compound, space group, case, lab value, method, remark, result
NbWS4, No. 164, -, -, DFT (PBEsol), doubtful, D(E) averaged from about 0.4 eV below to about 0.4 eV above E_F 0.348 states/eV per atom
Ta4SSe7, P3m1, -, -, PBE+D3(BJ), doubtful, D(E) averaged from about 0.4 eV below to about 0.4 eV above E_F 0.638 states/eV per atom
Mn2PtNi9, No. 123, -, -, DFT (PBE), -, D(E) averaged from about 0.4 eV below to about 0.4 eV above E_F 1.217 states/eV per atom; spin polarization near E_F -26.19 %; largest atomic spin magnetic moment 3.356 Bohr magnetons
CdFeTe2, P-4m2, -, -, DFT (PBE), doubtful, D(E) averaged from about 0.4 eV below to about 0.4 eV above E_F 0.691 states/eV per atom
Pd4GeSi, P-6, -, -, DFT (PBE), -, D(E) averaged from about 0.4 eV below to about 0.4 eV above E_F 0.229 states/eV per atom
CuB2I8, No. 164, -, -, DFT-LDA, -, D(E) averaged from about 0.4 eV below to about 0.4 eV above E_F 0.448 states/eV per atom
Bi, No. 225, -, -, DFT-LDA, -, D(E) averaged from about 0.4 eV below to about 0.4 eV above E_F 0.764 states/eV per atom
SrAsNO2, No. 123, -, -, r2SCAN meta-GGA, -, D(E) averaged from about 0.4 eV below to about 0.4 eV above E_F 0.218 states/eV per atom
HfTa3Si4, Pmma, at 1.5 GPa, -, DFT-LDA, -, D(E) averaged from about 0.4 eV below to about 0.4 eV above E_F 0.406 states/eV per atom
ordered TiS0.75Se1.25, No. 156, -, -, r2SCAN meta-GGA, -, D(E) averaged from about 0.4 eV below to about 0.4 eV above E_F 0.221 states/eV per atom
ordered W0.5Mo0.5GeSi, No. 8, "-3% biaxial strain parallel to (010), zero out-of-plane strain", -, revTPSS, -, D(E) averaged from about 0.4 eV below to about 0.4 eV above E_F 0.157 states/eV per atom
Fe4Se3F5, No. 63, -, -, r2SCAN meta-GGA, not the ground state, D(E) averaged from about 0.4 eV below to about 0.4 eV above E_F 0.380 states/eV per atom; spin polarization near E_F -32.15 %; largest atomic spin magnetic moment 3.545 Bohr magnetons
TaWS4, No. 164, -, -, optB88-vdW, doubtful, D(E) averaged from about 0.4 eV below to about 0.4 eV above E_F 0.323 states/eV per atom
Hf5Ga3, No. 193, -, -, DFT (PBE), -, D(E) averaged from about 0.4 eV below to about 0.4 eV above E_F 0.697 states/eV per atom
NbW2MoSi8, No. 65, "+3% biaxial strain parallel to (100), zero out-of-plane strain", -, r2SCAN meta-GGA, "doubtful: the average over energy may be far from the value at the Fermi level itself, and can even change the other way", D(E) averaged from about 0.4 eV below to about 0.4 eV above E_F 0.237 states/eV per atom
MoSn3S8, No. 166, -3.6% (11-20) biaxial strain, -, rev-vdW-DF2, "doubtful: differences from other cells or methods may come from unequal k-meshes, smearings or other settings", D(E) averaged from about 0.4 eV below to about 0.4 eV above E_F 0.440 states/eV per atom; spin polarization near E_F 18.94 %; largest atomic spin magnetic moment 0.786 Bohr magnetons
MnTe, No. 63, -, "MnTe (NiAs type, P63/mmc): ordered moment 5 μB (for Mn)", DFT-LDA, -, D(E) averaged from about 0.4 eV below to about 0.4 eV above E_F 0.572 states/eV per atom; largest atomic spin magnetic moment 3.991 Bohr magnetons
HfIr3Rh3As4, Amm2, -2% biaxial strain in the (100) plane, -, r2SCAN meta-GGA, -, D(E) averaged from about 0.4 eV below to about 0.4 eV above E_F 0.470 states/eV per atom
Cr3Hf2ZrN6, Amm2, at 12 GPa, -, WC, -, D(E) averaged from about 0.4 eV below to about 0.4 eV above E_F 0.303 states/eV per atom; spin polarization near E_F 0.47 %; largest atomic spin magnetic moment 2.548 Bohr magnetons
Mn3Cr3O8, No. 166, -, -, r2SCAN meta-GGA, not the ground state, D(E) averaged from about 0.4 eV below to about 0.4 eV above E_F 0.171 states/eV per atom; spin polarization near E_F 99.99 %; largest atomic spin magnetic moment 3.973 Bohr magnetons
CoNi, No. 74, -, "CoNi (alloy, Fm-3m): ordered moment 1.8 μB (for Co, neutron diffuse scattering)", BLYP, -, D(E) averaged from about 0.4 eV below to about 0.4 eV above E_F 1.153 states/eV per atom; spin polarization near E_F -68.95 %; largest atomic spin magnetic moment 1.600 Bohr magnetons
Ga3NPAs, Cm, +1% biaxial strain in the (001) plane, -, DFT (PBEsol), -, D(E) averaged from about 0.4 eV below to about 0.4 eV above E_F 0.032 states/eV per atom; energy difference ΔE with respect to the unstrained lattice 1.795 meV atom⁻¹; half-trace of the in-plane stress tensor (compression negative) 1.682 GPa
MnFe3, No. 12, +3% [001] uniaxial strain, -, DFT (PBE), -, D(E) averaged from about 0.4 eV below to about 0.4 eV above E_F 1.188 states/eV per atom; largest atomic spin magnetic moment 1.971 Bohr magnetons; stress along the uniaxial loading direction (positive for tension) 12.07 GPa
CoSe2, No. 205, at the lattice parameters of CoTe2, -, DFT (PBEsol), doubtful, D(E) averaged from about 0.4 eV below to about 0.4 eV above E_F 0.590 states/eV per atom